DFT results

MoVLiO4 (Imma) (spin polarization neglected) was studied in r2SCAN, where its average volume per atom equals 10.0 A^3/atom.
Mn3Pd4Sn (I4/mmm) was studied in r2SCAN, where its average volume per atom equals 15.7 A^3/atom.
Mg2Cr5S7 (Cm) was studied in r2SCAN, where its average volume per atom equals 16.9 A^3/atom.
RbAgSe (P-6m2) was studied in r2SCAN+rVV10, where its average volume per atom equals 29.0 A^3/atom.
CsHgGaSn (Pnma) was studied in r2SCAN, where its average volume per atom equals 37.9 A^3/atom.
rubidium hexafluorotitanate(IV) (P6_3mc) was studied in r2SCAN, where its average volume per atom equals 16.7 A^3/atom.
Within PBE, AuSrSi (P-6m2) is found to have an average volume per atom of 24.9 A^3/atom.
Within r2SCAN, δ-InNi (Pm-3m) is found to have an average volume per atom of 15.1 A^3/atom.
Within HSE06, CdBiO2I (Cmcm) is found to have an average volume per atom of 21.4 A^3/atom.
Within optB86b-vdW, bismuth selenide iodide (Pnma) is found to have an average volume per atom of 32.8 A^3/atom. Measurements on it find a volume of 32.34 Å³/atom (293 K, diffraction).
Cs2CaTe2 (Ibam) was studied in r2SCAN, where its average volume per atom equals 50.7 A^3/atom.
Within r2SCAN, La2CTe (R-3m) is found to have an average volume per atom of 27.2 A^3/atom.
Within r2SCAN, Fe2Ra2OSe2F2 (I4/mmm) is found to have an average volume per atom of 20.2 A^3/atom.
Ba3WB2O9 (P1) was studied in r2SCAN, where its average volume per atom equals 15.0 A^3/atom.
Within r2SCAN, MoO2(OH)2 (Fmm2) is found to have an average volume per atom of 10.9 A^3/atom.
Within r2SCAN, Hf3(BO3)4 (I432) is found to have an average volume per atom of 11.0 A^3/atom.